Calculated properties

* Pb<sub>5</sub>ZnSe<sub>6</sub> in C2/m, uniaxial [001] strain of +3%, laterally clamped: r2SCAN computed bandgap energy 0.9 eV
* PtAg in Pm-3m: SCAN atomic volume 16 Å³/atom
* SC16 gallium monoarsenide: PBE0 computed bandgap energy 0.7 eV; vs experiment: GaAs (phase not stated): band gap = 1.4 eV (cesiated surface)
* Ga<sub>3</sub>Al<sub>2</sub>P<sub>4</sub>As in R3m: PBEsol electron effective mass m* 0.35 mₑ
* iron disilicide in P6/mmm: HSE06 net magnetic moment μ 1.0 μ_B/atom
* chromium sesquiselenide in P-31c, +2% isotropic strain within the (0001) plane: PBEsol net magnetic moment μ 1.2 μ_B/atom
* BaPd2O4 in P21/m: mBEEF computed minimum vertical band gap 1.169 eV
* Sn2SeTe, sheet, -1.2% biaxial strain in its plane: HSE06 computed minimum vertical band gap 0.774 eV, energy relative to the unstrained structure 2.604 meV per atom, average in-plane stress (tensile positive) -1.430 N/m
* Ag3CuSn2 in Amm2: AM05 electronic density of states near the Fermi level (within about 0.2 eV) 0.285 states/eV per atom
* GaP in R-3m, +4.5% shear strain between [11-20] and [1-100]: GW (G0W0@PBE) computed bandgap energy 1.0 eV; vs experiment: unstrained GaP (cubic, F-43m): band gap = 2.26 eV (300 K)
* ordered GaSe<sub>0.25</sub>S<sub>0.75</sub> in Cm: PET-MAD-S 1.6+D3(BJ) (machine-learned potential) bulk modulus 38 GPa
* TiSe5 in Cmcm, at 1.5 GPa: r2SCAN+D3(BJ) largest Se–ligand distance in the first coordination shell 2.908 Å, volume change -4.379 %
* C<sub>2</sub>H<sub>4</sub>O<sub>2</sub>SSe in Pc, under uniaxial strain of -1% in the [010] direction: HSE06+D3 unit-cell edge length a 5.701 Å, lattice parameter b 5.355 Å, c-axis length 8.879 Å, theoretical density 2.389 g cm⁻³, mean nearest-neighbour (NN) spacing 1.278 Å, minimum distance from O to its nearest neighbors 1.432 Å; vs experiment: C2H4O2SSe (Pc): a = 5.62, b = 5.429 Å (single crystal, 173 K, single-crystal X-ray diffraction, on the paper's own axes)
* Lu<sub>2</sub>Sc<sub>6</sub>SbAs<sub>7</sub> in Imm2: r2SCAN largest Sb–ligand distance in the first coordination shell 2.908 Å
* vanadium digermanide in I4/mmm: HSE06 atomic volume 14 Å³/atom
* Pd<sub>3</sub>Fe<sub>7</sub> in C2/m: PBEsol net magnetic moment μ 2.0 μ_B/atom
* Cr<sub>2</sub>TaNbC<sub>4</sub> in Imma, ordered, space group Imma, 62% unlike pairs: LDA (remark: not the ground state) net magnetic moment μ 0.3 μ_B/atom
* V3Hf2Ta3C8 in P2/m: PBEsol (remark: without LO-TO splitting) highest-frequency Γ mode without LO–TO splitting 731 cm-1
* C<sub>5</sub>H<sub>5</sub>FIN in P2<sub>1</sub>/m, 1.5 GPa: DD-RSH-CAM computed bandgap energy 4.4 eV
* Ta<sub>5</sub>Fe<sub>4</sub>Co in P4/mmm: PBEsol computed bandgap energy 0.0 eV
* Pb<sub>2</sub>Cd<sub>2</sub>BeSe<sub>5</sub> in Cm: r2SCAN E<sub>f</sub> -0.6 eV atom⁻¹
* Ga<sub>3</sub>BPAs<sub>2</sub>Sb in P1: HSE12s computed bandgap energy 1.1 eV
* Ni<sub>4</sub>ZnGaN<sub>2</sub> in P-6m2: HSE06 E<sub>f</sub> 0.2 eV atom⁻¹
* Sc<sub>2</sub>NiVO<sub>6</sub> in R3: r2SCAN net magnetic moment μ 0.3 μ_B/atom